DFT results

With PBE+D3(BJ), we obtain for antifluorite Rb2Se(1 1 1) surface (18.4 Å slab) an E_vac − E_CBM of 1.22 eV.

With LDA, we obtain for HfSiC2(11-20) surface [#160] (6.6 Å slab) an E_vac − E_CBM of 3.10 eV.

Measurements on SiC (4H, P63mc) find an electron affinity of 3.6 eV (300 K). Calculations on the (100) surface of SiC [C2/m] (14.9 Å film) with LDA yield an E_vac − E_CBM of 3.84 eV.

In the lab, the (110) surface of AlSb (F-43m) shows an electron affinity of 3.65 eV (single crystal, (110) face, photoelectric threshold minus gap). Calculations on the (1 1 0) surface plane of AlSb (aluminum antimonide) (10.9 Å slab) with r²SCAN yield an E_vac − E_CBM of 4.26 eV.

Calculations on ordered Y2Se0.5S0.5Te2(1 0 0) surface [#44] (6.7 Å slab) with LDA yield an E_vac − E_CBM of 3.86 eV.

With r²SCAN, we obtain for the (100) surface of Cs2PdI6 [I4/mmm] (13.3 Å film) an E_vac − E_CBM of 5.45 eV.

With PBE, we obtain for chalcopyrite CuAlS2(1 1 0) surface (3.7 Å slab) an E_vac − E_CBM of 3.19 eV.

Measurements on PbSe (Fm-3m) find an electron affinity of 4.2 eV. Calculations on B1 PbSe(0 0 1) surface (9.3 Å slab) with PBEsol yield an E_vac − E_CBM of 3.79 eV.

With PBE, we obtain for a 2D form of InS (indium sulfide) an E_vac − E_CBM of 4.65 eV.

Calculations on the (110) surface of K2Se3 [Cmc21] (12.0 Å film) with WC yield an E_vac − E_CBM of 3.36 eV.

Calculations on a (0001) slab of Si3N4 (around 7 angstroms thick, outermost nitrogen swapped out for antimony) with PW91 yield an E_vac − E_CBM of 3.79 eV.

With HSE06@PBE, we obtain for the (11-20) surface of GaAlO3 [R-3] (7.4 Å film) an E_vac − E_CBM of 4.49 eV.

With LDA, we obtain for GaAlNP(11-20) surface [#156] (7.1 Å slab) an E_vac − E_CBM of 4.63 eV.

Calculations on a 2D form of 3R-WS2 (2L) with r2SCAN+rVV10 (remark: doubtful) yield an E_vac − E_CBM of 3.91 eV.

Calculations on the (10-10) surface of MgTe [P63mc] (3.9 Å film) with PBEsol yield an E_vac − E_CBM of 3.03 eV.

When Al2O3 (phase not stated) is measured, the electron affinity is 1.92 eV. Calculations on Rh2O3(II)-type Al2O3(1 0 0) surface (7.1 Å slab) with PBE yield an E_vac − E_CBM of 2.12 eV.

With PBE, we obtain for ordered Si0.5Ge0.5(0 0 1) surface [#12] (hydrogen-terminated film, 20.1 Å thick) an E_vac − E_CBM of 3.84 eV.

Calculations on the (100) surface of In2AlP2As [Imm2] (8.3 Å film) with PBE yield an E_vac − E_CBM of 3.89 eV.

Calculations on the (11-20) surface of CsRbClI [R3m] (10.2 Å film) with vdW-DF-cx yield an E_vac − E_CBM of 1.12 eV.

Calculations on the (11-20) surface of InGa2PAs2 [P3m1] (4.1 Å film) with PBE yield an E_vac − E_CBM of 3.67 eV.

Calculations on ordered SnS1.5Se0.5(1 1 0) surface [#44] (5.2 Å slab) with PBE+D3(BJ) yield an E_vac − E_CBM of 4.58 eV.

Measurements on the (10-10) surface of GaN (P63mc) find an electron affinity of 4.06 eV ((10-10) face, scanning tunnelling spectroscopy in vacuum). Calculations on the (10-10) surface of wurtzite GaN [P63mc] (11.2 Å film) with LDA yield an E_vac − E_CBM of 4.51 eV.

Calculations on the (001) surface of HfGeO4 [I41/a] (5.3 Å film) with PBEsol yield an E_vac − E_CBM of 4.17 eV.

Calculations on the (11-20) surface of Al5P3Sb2 [R3m] (4.1 Å film) with optB88-vdW yield an E_vac − E_CBM of 3.60 eV.

With HSEsol, we obtain for La4N2Se3(1 0 0) surface [#58] (7.2 Å slab) an E_vac − E_CBM of 3.52 eV.

With PBE+D3(BJ), we obtain for MgGeN2(11-20) surface [#156] (9.7 Å slab) an E_vac − E_CBM of 3.88 eV.

Calculations on ordered Ba0.5Sr0.5F2(11-20) surface [#166] (8.6 Å slab) with revPBE yield an E_vac − E_CBM of 0.89 eV.

Measurements on SnSe (orthorhombic (GeS-type, Pnma)) find an electron affinity of 4.03 eV ((100) face, photoemission plus optical absorption). Calculations on rock-salt SnSe(0 0 1) surface (9.0 Å slab) with HSE06 yield an E_vac − E_CBM of 3.66 eV.

Calculations on the (11-20) surface of PbSnSeTe [R3m] (4.4 Å film) with HSEsol yield an E_vac − E_CBM of 3.48 eV.

With LDA, we obtain for the (11-20) surface of MgZnSe2 [R3m] (12.2 Å film) an E_vac − E_CBM of 4.04 eV.

With LAK, we obtain for a sheet of BiSb3Te6 [Pm] (2 layers) an E_vac − E_CBM of 4.08 eV.

Calculations on chalcopyrite MgSnAs2(1 1 0) surface (6.5 Å slab) with PBEsol yield an E_vac − E_CBM of 4.69 eV.